When T′-La2CuO4 (space group I4/mmm) is calculated with r²SCAN+U, the volume per atom is 14.4 Å³/atom. In experiments on La2CuO4 (Cmce), the volume is 13.58 Å³/atom (diffraction).

We ran r²SCAN+D4 on Li2CdGe (space group P63/mmc) and found that its volume per atom is 18.3 Å³/atom.

We ran r²SCAN+rVV10 on Ba₃PbTe₄ (space group Pm3̄m) and found that its volume per atom is 41.2 Å³/atom.

When Fe₉Co₃Pt₄ (space group Pm3̄m) is calculated with r²SCAN, the volume per atom is 13.0 Å³/atom.

We ran r²SCAN on Ir6Ge (space group C2/m) and found that its volume per atom is 14.8 Å³/atom.

We ran r²SCAN on HfZr₂C (space group Fddd) and found that its volume per atom is 19.0 Å³/atom.

We ran r²SCAN on ordered Sn₀.₇₅Si₀.₂₅ (space group I4̄2d) and found that its volume per atom is 30.9 Å³/atom.

When Ba3MgTe4 (space group P-421c) is calculated with r²SCAN, the volume per atom is 37.9 Å³/atom.

When VSb2Se6 (space group P-31m) is calculated with r²SCAN+rVV10, the volume per atom is 25.1 Å³/atom.

When FeSc₂AlO₆ (space group P6̄m2) is calculated with r²SCAN+U, the volume per atom is 10.8 Å³/atom.

We ran r²SCAN+U on La₂NiCoO₆ (space group P2₁/c) and found that its volume per atom is 11.5 Å³/atom.

When VSbP (space group Immm) is calculated with r²SCAN+rVV10, the volume per atom is 18.8 Å³/atom.

We ran r²SCAN+U on Cu₂FeSc₂RhO₇ (space group R3m) and found that its volume per atom is 12.0 Å³/atom.

We ran r²SCAN+U+rVV10 on Fe₈O₉(OH)₆ (space group Pm) and found that its volume per atom is 9.0 Å³/atom.

When CoNiGe (space group P6₃/mmc) is calculated with r²SCAN, the volume per atom is 11.5 Å³/atom.

When SrMo₂O₅ (space group Cccm) is calculated with r²SCAN, the volume per atom is 11.7 Å³/atom.

We ran r²SCAN on CuW2O6 (space group Amm2) and found that its volume per atom is 13.6 Å³/atom.

When CaScCF (space group P4/nmm) is calculated with r²SCAN, the volume per atom is 14.4 Å³/atom.

We ran r²SCAN on ScMoO₂ (space group P2/c) and found that its volume per atom is 13.3 Å³/atom.

We ran r²SCAN on LaCmAu₂ (space group Pmn2₁) and found that its volume per atom is 26.3 Å³/atom.

We ran r²SCAN+rVV10 on Bi3GaSe6 (space group C2/m) and found that its volume per atom is 28.3 Å³/atom.

We ran r²SCAN+rVV10 on AsF₃ (space group Pna2₁) and found that its volume per atom is 15.0 Å³/atom.

When Rb₂(NH₂)Cl (space group Cmcm) is calculated with r²SCAN+rVV10, the volume per atom is 19.3 Å³/atom.

When Ag₂TeO₂ (space group P2₁) is calculated with r²SCAN+rVV10, the volume per atom is 15.9 Å³/atom.

We ran r²SCAN on LuFe10Si2 (space group Immm) and found that its volume per atom is 12.7 Å³/atom.

We ran r²SCAN+U on BiMnO₃ (space group C2/c) and found that its volume per atom is 12.3 Å³/atom.

When Cu₂RuO₅ (space group P2/m) is calculated with r²SCAN, the volume per atom is 10.2 Å³/atom.

When MnSnVO₆ (space group Pbcn) is calculated with r²SCAN+U+rVV10, the volume per atom is 10.6 Å³/atom.

We ran r²SCANh on LiRhS₂ (space group Fd3̄m) and found that its volume per atom is 15.8 Å³/atom.

When NiAu₄ (space group R3̄m) is calculated with r²SCAN, the volume per atom is 16.4 Å³/atom.

We ran r²SCAN on Rb3ZnSbSe (space group R3m) and found that its volume per atom is 43.2 Å³/atom.

We ran r²SCAN on Er2LuC2 (space group P21/m) and found that its volume per atom is 19.1 Å³/atom.